Calculated properties

* PbBiCuFe2Se6 in Cm: DFT (r2SCAN) maximum atomic magnetic moment μ_max 3.47 μB, saturation magnetic polarisation J_s 0.00 T, magnetic energy difference ΔE = E_other − E_FM (lowest-energy other order) -350 meV per magnetic atom
* Ni2ScSbO6 in R3: r2SCAN+U maximum atomic magnetic moment μ_max 1.68 μB, saturation magnetic polarisation J_s 0.00 T, magnetic energy difference ΔE = E_other − E_FM (lowest-energy other order) -15 meV per magnetic atom; vs experimental value: ordered moment 1.72 μB (for Ni, 4 K, neutron powder diffraction)
* Li2CrO3 in P-1: r2SCAN+U (remark: the magnetic order is undecided) maximum atomic magnetic moment μ_max 1.83 μB, saturation magnetic polarisation J_s 0.49 T, magnetic energy difference ΔE = E_other − E_FM (lowest-energy other order) 3 meV per magnetic atom
* Cu3Au-type Mn3Rh: DFT (PBE) maximum atomic magnetic moment μ_max 2.79 μB, saturation magnetic polarisation J_s 0.40 T, absolute spin polarisation at the Fermi level 32 %, magnetic energy difference ΔE = E_other − E_FM (lowest-energy other order) -225 meV per magnetic atom; vs experimental value: ordered moment 3.5 μB (cubic, for Mn, 4.2 K)
* Ac2ZrTiO6 in P21/c: DFT (r2SCAN) maximum atomic magnetic moment μ_max 1.07 μB, saturation magnetic polarisation J_s 0.00 T, absolute spin polarisation at the Fermi level 0.0 %, magnetic energy difference ΔE = E_other − E_FM (lowest-energy other order) -33 meV per magnetic atom
* cobalt chloride (CoCl2) in P-3m1: r2SCAN+rVV10 maximum atomic magnetic moment μ_max 2.60 μB, saturation magnetic polarisation J_s 0.00 T, magnetic energy difference ΔE = E_other − E_FM (lowest-energy other order) -2 meV per magnetic atom; vs experimental value: CoCl2 (rhombohedral, R-3m): ordered moment 3.1 μB (for Co, neutron diffraction)
* Ir2MnSn in I4/mmm: DFT (r2SCAN) maximum atomic magnetic moment μ_max 3.92 μB, saturation magnetic polarisation J_s 0.00 T, absolute spin polarisation at the Fermi level 0.0 %, magnetic energy difference ΔE = E_other − E_FM (lowest-energy other order) -56 meV per magnetic atom
* Co2CrSi in Fm-3m: DFT (PBE) maximum atomic magnetic moment μ_max 1.94 μB, saturation magnetic polarisation J_s 1.04 T, absolute spin polarisation at the Fermi level 100 %, magnetic energy difference ΔE = E_other − E_FM (lowest-energy other order) 98 meV per magnetic atom
* Ba2BiCrO6 in Fm-3m: r2SCAN+rVV10 (remark: the magnetic order is undecided) maximum atomic magnetic moment μ_max 2.42 μB, saturation magnetic polarisation J_s 0.00 T, absolute spin polarisation at the Fermi level 0.0 %, magnetic energy difference ΔE = E_other − E_FM (lowest-energy other order) -3 meV per magnetic atom
* Sr2NbVO6 in I4/m: r2SCAN+U maximum atomic magnetic moment μ_max 1.44 μB, saturation magnetic polarisation J_s 0.00 T, magnetic energy difference ΔE = E_other − E_FM (lowest-energy other order) -44 meV per magnetic atom
* EuCuSeF in P4/nmm: r2SCAN+rVV10 maximum atomic magnetic moment μ_max 6.72 μB, saturation magnetic polarisation J_s 1.18 T, magnetic energy difference ΔE = E_other − E_FM (lowest-energy other order) 0.0 meV per magnetic atom
* CoMnS2 in P3m1: r2SCAN+rVV10 maximum atomic magnetic moment μ_max 4.02 μB, saturation magnetic polarisation J_s 0.00 T, magnetic energy difference ΔE = E_other − E_FM (lowest-energy other order) -217 meV per magnetic atom
* cuprous ferrite (CuFeO2) in Pna21: DFT (r2SCAN) maximum atomic magnetic moment μ_max 3.47 μB, saturation magnetic polarisation J_s 0.00 T, magnetic energy difference ΔE = E_other − E_FM (lowest-energy other order) -282.3 meV per magnetic atom; vs experimental value: CuFeO2 (delafossite, rhombohedral, R-3m): saturation moment per atom 1.25 μB (powder, in a saturating field, 8 K, pulsed-field magnetization); CuFeO2 (R-3m): ordered moment 4.4 μB (for Fe, by neutron diffraction)
* K2CrMnP2 in Pccm: DFT (r2SCAN) maximum atomic magnetic moment μ_max 3.81 μB, saturation magnetic polarisation J_s 0.00 T, absolute spin polarisation at the Fermi level 0.0 %, magnetic energy difference ΔE = E_other − E_FM (lowest-energy other order) -291 meV per magnetic atom
* double perovskite Sr2FeSbO6 in P21/c: r2SCAN+U maximum atomic magnetic moment μ_max 4.01 μB, magnetic energy difference ΔE = E_other − E_FM (lowest-energy other order) -42 meV per magnetic atom
* Sr4Mn4O11 in Amm2: DFT (r2SCAN) maximum atomic magnetic moment μ_max 2.90 μB, saturation magnetic polarisation J_s 0.00 T, magnetic energy difference ΔE = E_other − E_FM (lowest-energy other order) -129 meV per magnetic atom
* orthorhombic lutetium nickelate: r2SCAN+rVV10 maximum atomic magnetic moment μ_max 1.32 μB, saturation magnetic polarisation J_s 0.23 T, magnetic energy difference ΔE = E_other − E_FM (lowest-energy other order) 13 meV per magnetic atom; vs experimental value: ordered moment 1.4 μB (for Ni, the larger of two Ni sites' moments, at 2 K, by neutron diffraction, on a powder)
* Ba2FeRuO6 in Fm-3m: r2SCAN+U maximum atomic magnetic moment μ_max 3.98 μB
* CoCrS2 in R-3m: DFT (PBE) maximum atomic magnetic moment μ_max 3.05 μB, saturation magnetic polarisation J_s 0.00 T, absolute spin polarisation at the Fermi level 0.0 %, magnetic energy difference ΔE = E_other − E_FM (lowest-energy other order) -21 meV per magnetic atom
* ReNF3 in I-4: r2SCAN+rVV10 maximum atomic magnetic moment μ_max 0.41 μB, saturation magnetic polarisation J_s 0.00 T, magnetic energy difference ΔE = E_other − E_FM (lowest-energy other order) -2 meV per magnetic atom
* Mn2Ni4InSn in I41/amd: DFT (r2SCAN) maximum atomic magnetic moment μ_max 3.85 μB, saturation magnetic polarisation J_s 0.98 T, absolute spin polarisation at the Fermi level 35 %, magnetic energy difference ΔE = E_other − E_FM (lowest-energy other order) 73 meV per magnetic atom
* KMnSb2 in I4/mmm: r2SCAN+rVV10 maximum atomic magnetic moment μ_max 4.04 μB, saturation magnetic polarisation J_s 0.00 T, absolute spin polarisation at the Fermi level 0.0 %, magnetic energy difference ΔE = E_other − E_FM (lowest-energy other order) -164 meV per magnetic atom
* Li5Mn4O10 in P1: r2SCAN+U maximum atomic magnetic moment μ_max 3.26 μB, saturation magnetic polarisation J_s 0.00 T, magnetic energy difference ΔE = E_other − E_FM (lowest-energy other order) -2 meV per magnetic atom
* Rb3Gd2O5 in P2/m: DFT (r2SCAN) maximum atomic magnetic moment μ_max 6.87 μB, saturation magnetic polarisation J_s 0.00 T, magnetic energy difference ΔE = E_other − E_FM (lowest-energy other order) -4 meV per magnetic atom